First-principles data

- Mg4Ag3 [I4/mmm], (100) surface, 5.0 Å film: PBEsol calculated electronic band gap 0.00 eV
- PdPt (11-20) surface [P-6m2], t_film = 12.2 Å: PBEsol calculated electronic band gap 0.00 eV
- SnPb2S2Se [P-3m1]: HSE06 calculated electronic band gap 0.40 eV
- SrAgBi [F-43m], (110) surface, 12.5 Å film: HSE06 calculated electronic band gap 0.40 eV
- La4YIn5 [P4/mmm], (110) surface, 10.8 Å film: optB88-vdW calculated electronic band gap 0.00 eV
- MoRhO5 [Pmma]: HSE06 calculated electronic band gap 0.00 eV
- rutile SnO2: GW (G₀W₀@PBEsol) calculated electronic band gap 2.69 eV [measured: band gap 3.8 eV (rutile, powder, UV-vis-NIR diffuse reflectance)]
- AlP3 [R-3m], (11-20) surface, 10.6 Å film: r2SCAN calculated electronic band gap 0.20 eV
- ZnZrSc2 (110) surface [P4/mmm], t_film = 9.0 Å: HSE06 calculated electronic band gap 0.00 eV
- HfGeSe (100) surface [P4/nmm], t_film = 3.7 Å: HSE06 calculated electronic band gap 0.00 eV
- Sc4CN (010) surface [C2/m], t_film = 8.1 Å: HSE06 calculated electronic band gap 0.00 eV
- Fe [Fm-3m]: r2SCAN (remark: doubtful) calculated electronic band gap 0.00 eV [measured: Fe (Im-3m): band gap 0 eV (a metal, no gap)]
- PuRbCsO2Br4 [Cm]: HSE12s calculated electronic band gap 2.42 eV
- PdRh2La2, thin (100)-oriented layer, with a thickness of about 9 Å, orientation given in the ordered crystal's own axes: PBEsol calculated electronic band gap 0.00 eV
- MgSc5N6 [C2/m], (010) surface, 4.7 Å film: HSE06 calculated electronic band gap 0.00 eV
- W2Ta2C3Si (010) surface [C2/m], t_film = 6.1 Å: r2SCAN calculated electronic band gap 0.00 eV
- CaRh2GaGe [I4mm], (100) surface, 4.2 Å film: r2SCAN+SOC calculated electronic band gap 0.00 eV
- VCdO3 [Pnma]: HSE06 calculated electronic band gap 2.88 eV
- AlInO3, thin (100)-oriented layer, thickness: approx. 10 Å, indexing: ordered cell, substitution: S for outermost O: r2SCAN calculated electronic band gap 2.19 eV
- TaVO4 (010) surface [P21/c], t_film = 7.0 Å: HSE06 calculated electronic band gap 2.73 eV
- Cu2BeCl4 [I-42m]: r2SCAN calculated electronic band gap 2.57 eV
- GaTi2Ge3, thin (010)-oriented layer, thickness: approx. 11 Å, indexing: ordered cell, substitution: Zr for outermost Ti: PBEsol calculated electronic band gap 0.00 eV
- LaPtAl [Pnma], (001) surface, 7.8 Å film: HSE06 calculated electronic band gap 0.00 eV
- ScTiIr, (001) film, about 8 Å thick (on the ordered crystal's own axes), with La for the outermost Sc: r2SCAN calculated electronic band gap 0.00 eV